Simulation summary

δ′-Ti2N [I41/amd] / WC / density of states within about 0.2 eV of the Fermi level 0.421 states/eV per atom
BeHgCdO3 [Imm2] / r2SCAN / volume 12.6 Å³/atom
trigonal Cd₄S₇SeZn₄ [P3m1] / DD-RSH-CAM / calculated smallest direct gap 2.285 eV
trigonal LaNi₂ScSn₂ [P-3m1], under an applied pressure of 3 GPa / PBEsol+DMFT / largest lasting moment of a d shell in the paramagnet 0.057 μB / largest instantaneous moment of a d shell 0.986 μB / mass enhancement of the quasiparticles 1.178
RhPdZn2 [P4/mmm] / PBEsol / formation energy -0.52 eV/atom
monoclinic sodium nickel oxide [P2₁/c], +1.5% shear, axes [100] and [010] / r2SCAN+rVV10 / largest spin moment on one atom 0.863 μB / energy relative to the unstrained cell 0.446 meV/atom / shear stress 0.989 GPa [experiment: unstrained NaNiO2 (monoclinic Jahn-Teller distorted layered structure, C2/m): ordered moment 1 μB (powder, for Ni, neutron diffraction)]
CrSi2-type tantalum digermanide / r2SCAN / lowest optical phonon at the zone centre (negative if imaginary) 82.05 cm⁻¹
hexagonal LiNaO₂ [P-6m2] / HSE06 / volume 11.1 Å³/atom
InGa3P3Sb [Pm] / HSE06 / calculated band gap 0.56 eV
orthorhombic magnesium orthovanadate [Cmce], uniaxial [001] strain of +1.2% / r2SCAN / volume 11.1 Å³/atom
tetragonal AlPSe₄ [I-4] / LDA / volume 24.2 Å³/atom
tetragonal C₂CuNa [P4/mmm] / r2SCAN / electron effective mass 0.34 m_e
tetragonal AlGeRe [P4/nmm] / PET-OMAD-S (machine-learned potential) / shear modulus (Hill average) 135.2 GPa / Young's modulus (Hill average) 327.7 GPa / elastic constant C11 334.9 GPa / elastic constant C12 124.2 GPa / elastic constant C13 106.8 GPa / elastic constant C33 363.9 GPa
gray arsenic [R-3m], uniaxial [11-20] strain of -3% / rVV10 (remark: without LO-TO splitting) / highest zone-center phonon 256 cm-1 [experiment: unstrained As (R-3m): highest zone-centre phonon 257 cm⁻¹ (A1g mode, crystalline As, Raman spectroscopy)]
orthorhombic CMoV [Cmmm] / LDA / density of states within about 0.2 eV of the Fermi level 0.728 states/eV per atom
magnesium aluminate spinel / PBEsol / lowest optical phonon at the zone centre (negative if imaginary) 254.3 cm⁻¹ / mean lattice thermal conductivity at 300 K 34.41 W/(m K) / mean lattice thermal conductivity at 300 K with a single isotope of each element 34.82 W/(m K) [experiment: thermal conductivity 0.15 W/(cm K) (spinel, single crystal, 298 K)]
9R perovskite barium metasilicate / HSE06 / calculated band gap 5.32 eV
monoclinic PbSSeSn [Cm] / LDA / volume 25.1 Å³/atom
tetragonal Hg₄MgSe₂Te₃ [I-4m2] / HSE06 (remark: doubtful: the gap is so narrow that the bands may be inverted) / hole mass (harmonic mean over directions) 0.065 m_e
cubic Cr₂TaW [Fm-3m] / r2SCAN / elastic constant C44 82.19 GPa / Poisson's ratio (Hill average) 0.324 / longitudinal speed of sound in a polycrystal 5.471 km/s / transverse speed of sound in a polycrystal 2.791 km/s / elastic Debye temperature 385.4 K
orthorhombic Ge₂Si [Imm2], uniaxial [001] strain of -1.5% / PBEsol / longest distance from Ge to its first shell of neighbours 2.449 Å / mean transverse strain 0.427 %
tetragonal Ag₂Cu₃Ta [P4mm] / LDA / density of states within about 0.2 eV of the Fermi level 0.493 states/eV per atom
monoclinic AsHSr [P2₁/m] / rSCAN / formation energy -0.87 eV/atom
orthorhombic O₅SeY₂ [Aem2] / rVV10 (remark: without LO-TO splitting) / highest zone-center phonon 762 cm-1